Calculated properties

La2CdSi in Fm-3m
functional: r2SCAN+D3(BJ)
volume: 26.9 Å³ per atom

CaTiSb2 in R3m
functional: AM05
volume: 26.0 Å³ per atom

InNa3I2Cl4 in P-1, no. 2
functional: r2SCAN+D3(BJ)-ATM
volume: 28.8 Å³ per atom

ReWS3Se in P3m1, no. 156
functional: r2SCAN+rVV10
volume: 18.4 Å³ per atom

ordered Zn0.75Hg0.25S0.5Se0.5 in R3m, no. 160
functional: r2SCAN meta-GGA
volume: 22.7 Å³ per atom

Pt2Mo in Immm, no. 71, -2% [010] uniaxial strain
functional: r2SCAN meta-GGA
volume: 15.0 Å³ per atom
experimental value: unstrained Pt2Mo (Immm): volume 14.77 Å³/atom (diffraction)

SrH2PbO2Cl2 in Cm, no. 8
functional: MACE-MPA-0+D3(BJ) (machine-learned potential)
volume: 17.8 Å³ per atom

CoMnSi2 in P4/mmm, no. 123
functional: PET-OMat-S (machine-learned potential)
volume: 10.7 Å³ per atom

Zr4CN3 in Pmmm, no. 47
functional: r2SCAN meta-GGA
volume: 12.3 Å³ per atom

TaCo2Al in P4/mmm
functional: PET-OMat-S (machine-learned potential)
volume: 12.9 Å³ per atom

CrTa3 in P4/mmm, no. 123
functional: MS1
volume: 16.1 Å³ per atom

MgCaO2 in R-3m
functional: GGA-PBEsol
volume: 11.4 Å³ per atom

1T-PtS2 in P-3m1
functional: rVV10
volume: 19.1 Å³ per atom
experimental value: volume 18.26 Å³/atom (diffraction)

1T-VSe2, under biaxial strain of +1.6% in the (0001) plane
functional: rVV10
volume: 21.1 Å³ per atom

Hf2AlY3N4 in Cm, no. 8
functional: BEEF-vdW
volume: 15.6 Å³ per atom

In2Ga3N5 in I-4m2
functional: r2SCANh
volume: 12.8 Å³ per atom